Computed values

Within LDA, TaNbO5 [Pmc21] is found to have a mean distance from Nb to its 5 nearest neighbours of 1.909 Å.
A sheet of CrBr3 was studied in PBE, where its largest spin moment on one atom equals 3.183 μB.
The neutral Te vacancy (site 3 of 4) in monoclinic BiS2Sb3Te4 [Cm] (cell size N_atoms = 30) was studied in PBE+D3(BJ), where its mean outward shift of the defect site's first shell of neighbours equals -0.177 Å and its largest shift of a host atom equals 0.537 Å.
Within PBEsol, cubic elemental potassium(110) [Im-3m] (11.1 Å thin film) is found to have a distance between the film's outermost nuclei of 7.344 Å.
Within PBE, rhombohedral C2NbTi [R-3m] is found to have a lattice constant a of 3.122 Å, a lattice constant c of 15.26 Å, a density of 6.373 g/cm³, a mean distance to the nearest neighbour of 2.198 Å and a shortest distance between two atoms of 2.190 Å.
orthorhombic Fe2KS3 [Cmcm] was studied in r2SCAN (remark: doubtful), where its density of states within about 0.4 eV of the Fermi level equals 0.580 states/eV per atom.
Within HSE06, monoclinic Ge5STe4(010) [Cm] (4.1 Å thin film) (remark: doubtful) is found to have a calculated smallest direct gap of 0.949 eV.
Co-site Zn in fluorite-type cobalt disilicide [Fm-3m] (site fraction 1/8) was studied in LAK, where its density of states within about 0.4 eV of the Fermi level equals 0.234 states/eV per atom.
Within PBE, the (100) surface of Co2AgCu4 [C2/m] (15.8 Å film) is found to have a density of states within about 0.2 eV of the Fermi level of 0.762 states/eV per atom, a spin polarisation near the Fermi level of -60.33 % and a largest spin moment on one atom of 1.764 μB.
hexagonal CoRh [P-6m2] was studied in revPBE, where its net moment equals 1.3 μB per atom.
Within revPBE, the neutral Cu vacancy in rhombohedral Cu3InO2 [R-3m] (cell size N_atoms = 24) (remark: doubtful) is found to have a density of states within about 0.4 eV of the Fermi level of 0.165 states/eV per atom.
monoclinic AsSSe2Tl3(010) [Cm] (9.6 Å thin film) was studied in WC, where its ionization potential equals 4.6 eV.
Within PBE, the (001) surface of TiNbO4 [P21/c] (10.2 Å film) is found to have a surface energy of 1.0 J/m².
Within PW91, hexagonal RuVZr [P-62m] is found to have a density of states within about 0.4 eV of the Fermi level of 1.043 states/eV per atom.
α-titanous chloride was studied in r2SCAN+D3(BJ) (remark: doubtful: the run may have ended in a false, metastable or unconverged electronic or spin state), where its lattice constant a equals 5.968 Å, its lattice constant c equals 17.45 Å and its density equals 2.855 g/cm³. Measurements on it find a = 6.122, c = 17.5 Å (α, hexagonal axes of rhombohedral cell) and a density of 2.71 g/cm³ (α, X-ray diffraction).
Within PET-OMat-S (machine-learned potential), MgZn3Se4 [Pm-3m] is found to have a bulk modulus of 72 GPa.
Within PET-OMat-S (machine-learned potential), P-site Ge (site 4 of 6) in monoclinic GaInP2 [Pm] (site fraction 1/12) is found to have a substitution energy of 1.4 eV.
alpha-elemental iron(110) (11.9 Å thin film) was studied in RPBE, where its net moment equals 2.3 μB per atom.
The neutral N vacancy (next to 2 Ge and 1 Si) in rhombohedral Ge3N8Si3 [R3] (cell size N_atoms = 28) was studied in LDA (remark: doubtful: the moment doesn't fit the electron count, so bands are partly filled on this k-mesh), where its net spin moment of the cell equals 0.629 μB and its largest spin moment on one atom equals 0.149 μB.
trigonal Al2Ni(11-20) [P-3m1] (5.6 Å thin film) was studied in PBE (remark: doubtful: the k-mesh, or the interpolation on it, may be too coarse), where its density of states within about 0.2 eV of the Fermi level equals 0.661 states/eV per atom.
monoclinic AsGa6PSb4 [Cm] was studied in AM05 (remark: doubtful: it includes the strain energy of another functional's geometry), where its energy of formation equals -0.2 eV per atom.
NiAs-type chromium monoantimonide was studied in WC, where its calculated band gap equals 0.0 eV. Experiment gives it a band gap of 0 eV (metallic, no gap).
The (11-20) surface of FeNiSi4 [R-3m] (3.8 Å film) was studied in PBE (remark: doubtful), where its surface energy equals 1.4 J/m².
wolframite-type scandium orthotantalate(010) [P2/c] (11.4 Å thin film) was studied in PBEsol, where its ionization potential equals 7.0 eV.
Pd-site Au in rhombohedral Cu4LaPd [R3m] (site fraction 1/4) was studied in PBEsol, where its density of states within about 0.4 eV of the Fermi level equals 0.456 states/eV per atom.
The neutral O vacancy in rhombohedral red copper oxide [R-3m] (cell size N_atoms = 24) was studied in PBEsol, where its calculated widest gap near the Fermi level equals 1.274 eV and its calculated gap between filled and empty levels equals 1.274 eV. Experimentally, undoped Cu2O (phase not stated) has a band gap of 2.1 eV (low temperature, from exciton series, optical absorption).
The (11-20) surface of MgZnSe2 [P3m1] (6.1 Å film) was studied in PBE0@PBE, where its calculated smallest direct gap equals 4.198 eV.
rutile-type silicon(IV) oxide(100) (14.8 Å thin film) was studied in r2SCAN, where its calculated band gap equals 5.3 eV. When bulk SiO2 (P42/mnm) is measured, the optical gap is 8.75 eV (single crystal, 290 K, optical absorption threshold).
CrB-type vanadium monoboride(001) [Cmcm] (4.5 Å thin film) was studied in PW91 (remark: doubtful), where its density of states within about 0.2 eV of the Fermi level equals 0.439 states/eV per atom.
Within optB86b-vdW, monoclinic ClKO3(010) (11.2 Å thin film) (remark: doubtful: it includes the strain energy of another functional's geometry) is found to have a surface energy of 0.3 J/m².
monoclinic Sb2Sn2Te5 [Cm] was studied in r2SCAN (remark: doubtful: it includes the strain energy of another functional's geometry), where its energy of formation equals -0.2 eV per atom.
Within vdW-DF, trigonal CsF6RbZr [P-3m1] is found to have an energy of formation of -3.7 eV per atom.